Calculated properties

formula, symmetry, case, functional, remark, result, observed
trigonal Sr-Eu-Bi compound SrEu2Bi2, "P-3m1, No. 164", -, DFT-r2SCAN, -, magnetic moment per atom 2.80 μB/atom, -
tetragonal Fe-Co-Pt-Pd compound FeCo2Pt2Pd3, "I4mm, No. 107", "superlattice, 1/1 stacking", EAM (force field), -, bulk modulus K 220 GPa, -
BaSr2TeSe2, Cc, -, DFT-r2SCAN, -, E_form -2.25 eV/atom, -
rutile TiO2, "P42/mnm, No. 136", -, DFT-HSE06, -, calculated density 4.284 g/cm3; mean nearest-neighbour distance 1.941 angstrom; lattice parameter a 4.584 angstrom; cell parameter along the c axis 2.946 angstrom; mean separation ⟨d⟩ between titanium and its 6 closest neighbors 1.953 angstrom, "density 4.25 g/cm³ (rutile, synthetic), a = 4.593, c = 2.961 Å (rutile)"
SiS2, -, "atomically thin sheet, bilayer, parallel stacking, S above subsurface S", rVV10, -, interlayer binding energy of the bilayer 0.338 J/m^2, -
orthorhombic MgCdZnHgSe4, "Pmm2, No. 25", "superlattice, 1/1 stacking", DFT-HSE06, -, volume 26.9 A^3/atom, -
NiO2 (nickel oxide), -, atomically thin sheet, r²SCAN+D3(BJ), -, EA 6.91 eV, -
rock-salt InP, Fm-3m, -, DFT-PBEsol, -, E_form -0.03 eV/atom, "InP (F-43m): formation enthalpy -22 kcal/mol, or -0.477 eV/atom"
L21 Co2FeAl, -, -, RPA@PBEsol, doubtful: it includes the strain energy of another functional's geometry, E_form -0.32 eV/atom, "Co2FeAl (alloy, Pm-3m): formation enthalpy -90 kJ/mol (298 K, high-temperature direct synthesis calorimetry)"
NiAs-type BaO, -, -, AFQMC, -, cohesive energy 5.078 eV/atom, BaO (Fm-3m): cohesive energy 5.09 eV per atom
BaEuZn4Si3Ge, Amm2, 1 + 1 superlattice, DFT-PBEsol, -, calculated band gap E_g 0.00 eV, -
orthorhombic Cu2AlB2 (copper aluminum boride), "Cmmm, No. 65", -, DFT-r2SCAN, -, calculated density 5.555 g/cm3; mean nearest-neighbour distance 2.017 angstrom; lattice parameter a 3.065 angstrom; lattice parameter b 10.13 angstrom; cell parameter along the c axis 3.382 angstrom; mean separation ⟨d⟩ between copper and its 6 closest neighbors 2.402 angstrom, -
tetragonal MgLa2N2 (magnesium lanthanum nitride), "I4/mmm, No. 139", -, DFT-HSE06, -, calculated band gap E_g 0.00 eV, -
rhombohedral Cs2LuScTe4 (cesium lutetium scandium telluride), "R-3m, No. 166", "superlattice, 1/1 stacking", DFT-r2SCAN, -, volume 37.3 A^3/atom, -
Sc2CuAl3, P3m1, -, RPA@r²SCAN, -, E_form -0.43 eV/atom, -
monoclinic CsRbHfF4Br2, "Cm, No. 8", "superlattice, 1/1 stacking", DFT-r2SCAN, -, mean separation ⟨d⟩ between cesium and its 4 closest neighbors 3.053 angstrom; mean separation ⟨d⟩ between rubidium and its 4 closest neighbors 2.893 angstrom, -